PbSe2 [I4/mcm, tetragonal], -1.5% uniaxial strain parallel to [100] by DFT (PBEsol) → minimum optical phonon frequency ω_min at the Γ point (imaginary modes negative) -48.33 cm^-1
Cs2N3I [P4/mbm, tetragonal] by PET-MAD-S 1.6 (machine-learned potential) → isotropic shear modulus μ (Hill approximation) 8.93 GPa, Young's modulus E in the Hill approximation 22.25 GPa, c11 26.42 GPa, c12 10.29 GPa, c13 8.58 GPa, c33 23.77 GPa
2H delafossite YCuO2 by DD-RSH-CAM → computed electronic band gap 5.03 eV; vs observed: YCuO2 (phase not stated): optical gap = 3.5 eV
Ge5C [P3m1, trigonal] by DFT (r2SCAN) → length of lattice vector a 3.779 Å, lattice constant c 9.314 Å, mass per unit volume 5.408 g/cc, mean nearest-neighbor separation 2.225 Å
ordered AlTe0.5Se0.5 [R3m, rhombohedral] by rev-vdW-DF2 → c13 9.71 GPa, c33 29.43 GPa, c44 7.91 GPa, Poisson's ratio (Voigt–Reuss–Hill average) 0.250
V3MoRu2 [P4/mmm, tetragonal] by DFT (r2SCAN) → phonon-limited in-plane resistivity ρab at room temperature 48.95 micro-ohm cm, phonon-limited resistivity along the c axis at room temperature 55.05 micro-ohm cm, λe-ph 0.973, electron mean free path λ (300 K) 3.605 nm
gupeiite (Fe3Si) by hybrid DFT (HSE06) → DOS within ~0.2 eV of EF 0.665 states/eV per atom, near-EF spin polarization -66.03 %, largest atomic spin magnetic moment 2.985 Bohr magnetons; vs observed: ordered moment = 2.2 μB (DO3, for Fe, Fe [B] site, 8 Fe neighbours)
3C-SiC, +4.5% biaxial strain in (111), no Poisson relaxation by DFT (PBEsol) → computed electronic band gap 1.07 eV; vs observed: unstrained SiC (3C, F-43m): band gap = 2.2 eV (bulk)
ordered Si0.5Ge0.5 [R-3m, rhombohedral], +2% isotropic strain within the (11-20) plane by DFT (PBEsol) (remark: without LO-TO splitting) → top zone-centre optical mode 471 cm^-1; vs observed: Si0.5Ge0.5 (diamond-type random alloy, Fd-3m): highest zone-centre phonon = 490 cm⁻¹ (film, 300 K, Raman scattering)
Ti4AgInN2 [P-6m2, hexagonal] by hybrid DFT (HSE06) (remark: doubtful: it includes the strain energy of another functional's geometry) → enthalpy of formation -1.07 eV/atom
Ga2In2BN5 [Imm2] by DFT (r2SCAN) (remark: without LO-TO splitting) → top zone-centre optical mode 882 cm^-1
HfCu [P4/nmm] by hybrid DFT (HSE06) → Debye temperature from elastic wave velocities 291.9 K